First-principles data

formula & symmetry & case & theory & remark & result & lab value \\
\hline
Br$_{6}$Cs$_{2}$Np & Fm-3m & - & MS-PBEl & doubtful: the cells may be in different spin or electronic states, so their differences needn't come from the stated change & volume per atom 44.2 Å3/atom & - \\
Br$_{2}$CoCrS$_{2}$ & - & 2D form, uniaxial ε = +2% along the shortest lattice translation & DFT-LDA & - & electron affinity (EA) 5.71 eV & - \\
Ge$_{2}$N$_{2}$O & Imm2 & +2% biaxial strain in (100), no Poisson relaxation & HSE06@PBE & - & calculated band gap 3.87 eV & - \\
cinnabar-type CdTe & - & shear strain of +1.5% between the [11-20] and [1-100] directions & GGA-PBEsol & - & average nearest-neighbor distance 2.823 Å; shortest Cd–neighbor distance in the first coordination shell 2.821 Å; maximum first-shell bond length around cadmium 2.835 Å & - \\
Co$_{5}$Fe$_{2}$Ni & I4/mmm & uniaxial strain ∥ [001]: -3%, transverse dimensions constant & EAM (force field) & - & E$_{strained}$ − E$_{unstrained}$ 5.893 meV per atom; uniaxial tensile stress (negative in compression) -5.777 GPa & - \\
Ba$_{2}$FeSe$_{6}$Sr & I4/m & - & r²SCAN & - & formation energy per atom -1.42 eV/atom & - \\
AlAs$_{5}$Ga$_{6}$N$_{2}$ & Cm & - & r²SCAN & - & formation energy per atom -0.36 eV/atom & - \\
Si-III & - & +1.2% strain applied along the [001] axis & r²SCAN & - & E$_{strained}$ − E$_{unstrained}$ 1.439 meV per atom; uniaxial tensile stress (negative in compression) 2.144 GPa & - \\
Al$_{2}$Ga$_{2}$N$_{3}$P & Cm & +2% strain applied along the [001] axis & GGA-PBEsol & - & DOS within ~0.2 eV of E$_{F}$ 0.045 states/eV per atom; E$_{strained}$ − E$_{unstrained}$ 3.048 meV per atom; uniaxial tensile stress (negative in compression) 3.735 GPa & - \\
LaFeO3 & Imma & - & LAK & - & highest spin moment of any atom 4.197 Bohr magnetons & LaFeO3 (Pnma): ordered moment 4 μB (for Fe, 290 K, neutron powder diffraction) \\
Ir$_{2}$MnSn & Fm-3m & at the lattice parameters of MnIr$_{2}$Ga & PBEsol+SOC & - & DOS within ~0.2 eV of E$_{F}$ 0.640 states/eV per atom; highest spin moment of any atom 3.541 Bohr magnetons; maximum absolute site-resolved orbital moment m$_{orb}$ 0.048 Bohr magnetons & - \\
SSe$_{2}$ & P1 & -3.6% equibiaxial strain in (001) & N12-SX & - & calculated smallest valence-to-conduction band gap at the same k-point 2.405 eV; hole effective mass m$_{h}$* harmonically averaged over directions 1.346 mₑ & - \\
S$_{6}$SnTaV & P312 & - & rev-vdW-DF2 & - & DOS within ~0.4 eV of E$_{F}$ 0.478 states/eV per atom; DOS spin polarization near E$_{F}$ 50.64 %; highest spin moment of any atom 1.074 Bohr magnetons & - \\
C$_{7}$H$_{8}$O$_{2}$Te & P-1 & uniaxial strain ∥ [010]: +1.5%, transverse dimensions constant & rVV10 & - & calculated smallest valence-to-conduction band gap at the same k-point 1.897 eV & - \\
Mo5Pt4Mn & P4/mmm & - & MACE-MPA-0 (machine-learned potential) & - & volume per atom 14.9 Å3/atom & - \\
AuFe$_{2}$Ru$_{9}$ & P4/mmm & - & GGA-PBEsol & - & formation energy per atom 0.21 eV/atom & - \\